Simulation summary

cubic ordered Mn3In0.5Ga0.5C (Fm-3m), spins ferromagnetic; r²SCAN (remark: doubtful); volume per atom 13 Å³/atom
Nb4GeC3 (P-43m); WC; volume per atom 16 Å³/atom
Ag4Cr3AlO8 (C2/m); PBE+U; volume per atom 12 Å³/atom
tetragonal TiZnLa2O6 (P4/mmm); GGA-PBEsol; mean density of states in a window of roughly ±0.2 eV centred on EF 0.050 states/eV per atom
WSeTe, sheet; r²SCAN (remark: without LO-TO splitting); maximum zone-center phonon frequency (no LO-TO splitting) 277 cm⁻¹
trigonal AlGa2In3AsN5 (P3m1), at 4 GPa; GGA-PBEsol; volume per atom 15 Å³/atom
h-BN, +3% biaxial strain in the (0001) plane; rev-vdW-DF2 (remark: doubtful); mh* (harmonic average over directions) 0.985 m₀
TiHfC2 (R3m); SevenNet-0 (machine-learned potential); ΔHf -0.3 eV per atom
orthorhombic GeVCSn (Pmm2); revPBE; mean density of states in a window of roughly ±0.2 eV centred on EF 0.666 states/eV per atom; ⟨vF⟩ 3.519 10⁵ m/s
orthorhombic SnPbSSe (Amm2), -1% uniaxial strain along [100]; r2SCAN+rVV10; a 4.208 Å; unit cell dimension b 4.222 Å; c 11.79 Å; ρ_calc 6.926 g/cm3; nearest-neighbor distance averaged over all atoms 2.699 Å; smallest first-neighbour distance of selenium 2.651 Å
Ta2Nb2AsP3 (Pmm2), +2.4% uniaxial strain along [100]; r²SCAN; a 3.430 Å; unit cell dimension b 3.339 Å; c 11.45 Å; ρ_calc 9.063 g/cm3; nearest-neighbor distance averaged over all atoms 2.551 Å; smallest first-neighbour distance of tantalum 2.547 Å
trigonal B2NP (P3m1); r²SCAN; mh* (harmonic average over directions) 0.311 m₀
tetragonal Cr2MgO4 (I4_1/amd); GGA-PBEsol; Voigt–Reuss–Hill shear modulus 60.23 GPa; E_VRH 162.6 GPa; highest spin magnetic moment among all atomic sites 2.298 μ_B; Poisson's ratio νH in the Hill approximation 0.350; aggregate compressional wave velocity VP 7.620 km s⁻¹; vs experiment: ordered moment = 2.08 μB (for Cr, neutron diffraction)
Ge, at 1.5 GPa; GGA-PBEsol; volume per atom 23 Å³/atom; vs experiment: Ge (Fd-3m) at ambient pressure: volume = 22.64 Å³/atom (298 K, diffraction)
monoclinic ordered Ta0.5Nb0.5Bi (Cm); PET-OMat-S (machine-learned potential); ΔHf 0.5 eV per atom
rhombohedral TiSrO3 (R3m); GGA-PBE; minimum optical phonon frequency ω_min at the Γ point (imaginary modes negative) 107.3 cm⁻¹; average electronic part of the relative permittivity 5.883; directionally averaged long-wavelength refractive index 2.425; ne − no -0.062; vs experiment: TiSrO3 (Pm-3m): electronic permittivity = 6.1 (from refractive index squared), refractive index = 2.409 (single crystal, at 589 nm, Verneuil boule); TiSrO3 (phase not stated): size of the birefringence = 0.0024 (single crystal, fully 18O-substituted, approximate low-temperature maximum, under 1.40 kV/cm along [110], rotating analyzer)
ferroelectric TaLiO3 (R3c), +1.2% biaxial strain in the (0001) plane; GGA-PBEsol; theoretical smallest valence-to-conduction band gap at the same k-point 3.779 eV; vs experiment: unstrained TaLiO3 (R3c): smallest direct gap = 4.9 eV (298 K)
orthorhombic V2O3 (Pnma); GGA-PBE; mean density of states in a window of roughly ±0.4 eV centred on EF 0.654 states/eV per atom; spin polarization P close to the Fermi level 65.27 %; highest spin magnetic moment among all atomic sites 1.669 μ_B; vs experiment: V2O3 (monoclinic, C2/c): ordered moment = 1.2 μB (for V, low-temperature insulating phase)
trigonal Ni4PdCo5 (P3m1); GGA-PBEsol; mean density of states in a window of roughly ±0.2 eV centred on EF 1.037 states/eV per atom; spin polarization P close to the Fermi level -68.28 %; highest spin magnetic moment among all atomic sites 1.751 μ_B
Ga3As2N, free-standing 2D crystal; GGA-PBE; theoretical band gap 0.0 eV
Mg5S3Se2 (R3m); MACE-MPA-0 (machine-learned potential); B0 52 GPa
tetragonal Ni2PtAl9 (P4/mmm); GGA-PBEsol; mean density of states in a window of roughly ±0.4 eV centred on EF 0.436 states/eV per atom
orthorhombic ordered WS1.5Se0.5 (Pmm2); GFN1-xTB (tight binding) (remark: without LO-TO splitting); maximum zone-center phonon frequency (no LO-TO splitting) 444 cm⁻¹
rhombohedral TiBaO3 (R3m); GGA-PBE; volume per atom 14 Å³/atom; vs experiment: volume = 12.84 Å³/atom (diffraction)
hexagonal GaP (P6_3mc), on the lattice of GaAs; GGA-PBE; minimum optical phonon frequency ω_min at the Γ point (imaginary modes negative) 82.75 cm⁻¹
rhombohedral NiO (R-3m); GGA-PBE; volume per atom 9 Å³/atom; vs experiment: NiO (Fm-3m): volume = 9.12 Å³/atom (diffraction)
Ca4ZnO5 (I4/mmm); DFT-LDA; effective mass of electrons 0.50 m₀
rhombohedral ordered GaP0.6As0.4 (R3m), +1% uniaxial strain along [0001]; GGA-PBEsol; a 3.900 Å; c 48.33 Å; ρ_calc 4.628 g/cm3; nearest-neighbor distance averaged over all atoms 2.385 Å; smallest first-neighbour distance of phosphorus 2.366 Å; largest P–ligand distance in the first coordination shell 2.382 Å
rhombohedral MnFeSSe (R3m), +2.4% biaxial strain in the (10-10) plane; GGA-PBEsol; ⟨vF⟩ 2.942 10⁵ m/s; highest spin magnetic moment among all atomic sites 3.381 μ_B; E_strain 9.010 meV atom⁻¹; mean biaxial stress (tension positive) 4.149 GPa
trigonal InCuAg2 (P3m1), +0.75% biaxial strain in the (0001) plane; GGA-PBEsol (remark: doubtful: the k-mesh, or the interpolation on it, may be too coarse); mean density of states in a window of roughly ±0.2 eV centred on EF 0.306 states/eV per atom
Zr3TiN2 (Pm), +1.2% biaxial strain in the (010) plane; PET-MAD-S 1.6 (machine-learned potential); volume per atom 15 Å³/atom
tetragonal Bi2O2Se (I4/mmm), -2.4% uniaxial strain along [001]; PBE+D3(BJ); minimum optical phonon frequency ω_min at the Γ point (imaginary modes negative) 56.35 cm⁻¹